Simulation summary

With DFT-PBEsol, we obtain for vacancy-ordered double perovskite Cs2TeCl6 (biaxial ε∥ = +1%, (001) plane) a computed bandgap of 2.6 eV. Measurements on unstrained Cs2TeCl6 (Fm-3m) find an optical gap of 2.51 eV (powder, optical absorption edge).

Calculations on B1 BaO (at a pressure of 1 GPa) with revTPSS yield a computed bandgap of 2.0 eV. As measured, BaO (NaCl structure, Fm-3m) at ambient pressure has a band gap of 3.98 eV (2 K, direct, at X).

Calculations on Li2Rb2TeSe3 (P3m1) (at a pressure of 0.5 GPa) with GW (G₀W₀@PBEsol) yield a computed bandgap of 1.7 eV.

Calculations on alpha-quartz SiO2 (P3121) (biaxial ε∥ = -1%, (0001) plane) with DFT-HSE06 yield a computed bandgap of 7.7 eV. Measurements on unstrained SiO2 (P3121) find a band gap of 8.6 eV (XPS valence edge plus core-level electron energy loss onset).

Calculations on zirconium platinum sulfide (ZrPtS4) (C2/m) (-1.6% axial strain in the [001] direction) with PBE0@PBE yield a computed bandgap of 1.7 eV.

With DFT-PBEsol, we obtain for Al2PAs (R3m) (biaxial ε∥ = +1%, (0001) plane) a computed bandgap of 1.3 eV.

Calculations on AlB2N2As (Cm) with DFT-HSE06 yield a computed bandgap of 2.0 eV.

Calculations on chalcopyrite GaCuSe2 with GLLB-SC yield a computed bandgap of 1.1 eV. When GaCuSe2 (I-42d) is measured, the band gap is 1.69 eV (single crystal, listed with 7.7 K photoluminescence data).

Calculations on GaAlO3 (R3c) (+1.6% biaxial strain in the (0001) plane, other dimensions held) with HSE06@PBE yield a computed bandgap of 4.9 eV. Experiment gives GaAlO3 (alloy, R-3c) a band gap of 6.45 eV (film, XPS energy-loss onset).

With DFT (LDA), we obtain for rock-salt ScN (Fm-3m) (-1.5% biaxial strain in the (001) plane) a computed bandgap of 0.0 eV. As measured, unstrained ScN (Fm-3m) has a band gap of 0.9 eV.

Calculations on rhombohedral AlBiO3 (R3c) (biaxial ε∥ = -1%, (0001) plane) with HSE06@PBE yield a computed bandgap of 4.1 eV.

Calculations on cobalt nickel silicide (Co2Ni3Si10) (Immm) (+1.5% axial strain in the [100] direction) with DFT (LDA) yield a computed bandgap of 0.0 eV.

Calculations on GeSi2 (P-3m1) with DFT-PBEsol yield a computed bandgap of 0.4 eV.

With DFT-PBE, we obtain for lead gold oxide (PbAu2O4) (I41/a) a computed bandgap of 0.5 eV.

With DFT (LDA), we obtain for Ti2S3O (Amm2) (-0.8% axial strain in the [010] direction) a computed bandgap of 0.0 eV.

With DFT-r2SCAN, we obtain for tantalum niobium oxide (TaNbO5) (Cmcm) a computed bandgap of 1.7 eV.

Calculations on 2H ε-GaSe with GW (G₀W₀@PBEsol) yield a computed bandgap of 1.6 eV. Experiment gives it a band gap of 2.1 eV (layered bulk, photoluminescence).

With DFT-PBEsol, we obtain for Ca2ZrTiO6 (P4/mmm) a computed bandgap of 2.4 eV.

With HSE06@PBE, we obtain for Au3PS3 (R3c) a computed bandgap of 2.5 eV.

Calculations on manganese bismuth telluride (MnBiTe3) (C2/m) with vdW-DF-C09 yield a computed bandgap of 0.0 eV.

Calculations on TaTiSiGe (Pmmm) (uniaxial ε_[100] = +2%, ε⊥ = 0) with DFT-PBE yield a computed bandgap of 0.0 eV.

With DFT-PBE, we obtain for Sb2Te3 (R-3m) a computed bandgap of 0.0 eV. Experimentally, it has a band gap of 0.3 eV (300 K).

With GW (G₀W₀@PBE), we obtain for wurtzite GaAs ((10-10) biaxial strain, ε∥ = +2%, ε⊥ = 0) a computed bandgap of 0.9 eV. Experiment gives unstrained GaAs (F-43m) a band gap of 1.43 eV (bulk).

With DFT-PBE, we obtain for Na2Ba3Sr3 intermetallic (R3m) a computed bandgap of 0.0 eV.